First-principles data

compound, symmetry, case, method, remark, result, expt.
Nb2Mo2S3Se2Te3, Pm, -, rev-vdW-DF2, -, density of states within about 0.4 eV of the Fermi level 0.451 states/eV per atom; energy of mixing from Mo4S3Se2Te3 and Nb4S3Se2Te3 in the Pm structure -14.82 meV/atom, -
scheelite-type ZrGeO₄, -, "(001) slab, 5.3 Å thin film", HSE06, -, calculated band gap 5.39 eV, -
WGeSi, I4mm, "neutral Ge_Si, 27-atom supercell", PBEsol, -, mean outward shift of the defect site's first shell of neighbours 0.019 Å; largest shift of a host atom 0.023 Å, -
CdIn₂Se₄, I4̄2m, "(101) slab, 15.5 Å thin film", HSE06@PBE, -, calculated band gap 1.63 eV, "bulk CdIn2Se4 (α, P-42m): band gap 1.55 eV (indirect, photoconductivity)"
In2TeSe, Cm, "sheet, 1 layer", r2SCAN+D3(BJ), -, cleavage energy 0.24 J/m², -
cubic ZrN, -, "H_N, 1 out of 16", PBEsol, -, lattice constant a 4.551 Å; mean distance from the doped site to its 6 nearest neighbours 2.296 Å; change in volume per atom -0.074 %, -
PbBr₂, R3̄m, "freestanding sheet, 3-layer", HSE06, -, ionization potential 7.58 eV, -
alpha-PtO₂, P3̄m1, "freestanding sheet, 1 ML", HSE06@PBE, -, electron affinity 4.95 eV, -
ScSbSe₂Te, R3m, -, r2SCAN, -, hole mass (harmonic mean over directions) 0.473 m_e, -
ordered Mg₀.₅Zn₀.₅O, R3̄m, "(112̄0) slab, 9.1 Å thin film", PBE, -, calculated smallest direct gap 1.115 eV, "Mg0.5Zn0.5O (alloy, P63mc): band gap 4.5 eV (film)"
3C-AlN, -, "neutral Hᵢ, Al-rich environment, 54 atoms per supercell", r2SCAN, doubtful: it includes the strain energy of another functional's geometry, defect formation energy 3.51 eV, -
beta-AuSe, -, -, PBE, -, density of states within about 0.2 eV of the Fermi level 0.158 states/eV per atom; mean Fermi velocity 5.139 10⁵ m/s, -
B1 CdO, -, "(110) slab, 6.8 Å thin film", PBEsol, -, work function 5.08 eV, -
Bi4SbAs3, R3m, -, PET-OMAD-S (machine-learned potential), -, volume 28.8 Å³ per atom, -
Be4SeS3, P-43m, -, BLYP, -, volume 15.7 Å³ per atom, -
RuO2, P42/mnm, "Cl substituting for O, 1 in 16", MACE-MPA-0 (machine-learned potential), -, substitution energy 1.80 eV, -
TaWMo₂S₈, P6̄m2, "neutral S_Mo, 36-atom supercell", LDA, -, density of states within about 0.4 eV of the Fermi level 0.285 states/eV per atom, -
Ta₂C, -, "(101̄0) slab, around 8 angstroms thick, outermost tantalum swapped out for vanadium", PBEsol, -, mean distance to the nearest neighbour 2.094 Å; height between the outermost atoms 6.307 Å; distance from a replaced site to the nearest atom of the rest of the film 1.993 Å, -
antimonselite (Sb₂Se₃), -, "neutral V_Se (2-fold site), Sb-rich environment, 40 atoms per supercell", r2SCAN+D3(BJ), -, defect formation energy 1.39 eV, -
MnFeNi, I4mm, -, MEAM (force field), not the ground state; without LO-TO splitting, top optical phonon 245 cm⁻¹, -
ordered W₀.₅Mo₀.₅N, P3m1, "neutral Cᵢ, 32 atoms per supercell, pure elements as reference", PET-MAD-S 1.6 (machine-learned potential), -, defect formation energy 7.81 eV, -
monoclinic GaAlO₃, C2/m, "Si_Ga, Si doping level: 25%", PBEsol, -, lattice constant a 12.07 Å; lattice constant b 2.972 Å; lattice constant c 5.751 Å; mean distance from the doped site to its 4 nearest neighbours 1.666 Å; change in volume per atom 1.000 %, -
PtNiCuAl₃, R3m, "Sn_Al (next to 3 Al, 3 Cu, 3 Ni and 1 Pt), 1 out of 12", PET-MAD-S 1.6 (machine-learned potential), -, substitution energy 0.35 eV, -
ZrSi3O8, Cmmm, "(010) surface, 9.5 Å film", PBEsol, -, electron affinity 4.42 eV, -
CaPtGa, Pnma, "(010) surface, 6.6 Å film", r2SCAN+SOC, doubtful, density of states within about 0.2 eV of the Fermi level 0.460 states/eV per atom, -
Cu4Zr3Pd, Im-3m, -, PET-OMat-S (machine-learned potential), -, volume 16.4 Å³ per atom, -
body-centered cubic Ag, -, -, PBEsol, doubtful, density of states within about 0.4 eV of the Fermi level 0.270 states/eV per atom, -
ordered Mg₀.₁Cd₀.₁Zn₀.₈Se, Pm, -, r2SCAN+rVV10, -, mean electron mass 0.13 electron masses, -
calcite CaCO3, R-3c, "Al substituting for C, 16.7% Al", PBEsol, -, net spin moment of the cell 1 μB; largest spin moment on one atom 0.088 μB, -
Al3AsP2O12, C2, -, HSE06@PBE, -, calculated band gap 6.41 eV, -
Zr2N, P42/mnm, "(001) surface, 8.2 Å film", PET-MAD-S 1.6 (machine-learned potential), -, surface energy 2.35 J/m², -
TaMo₃S₆Se₂, Imm2, "neutral V_Se, 24-atom supercell", optB88-vdW, -, density of states within about 0.4 eV of the Fermi level 0.309 states/eV per atom, -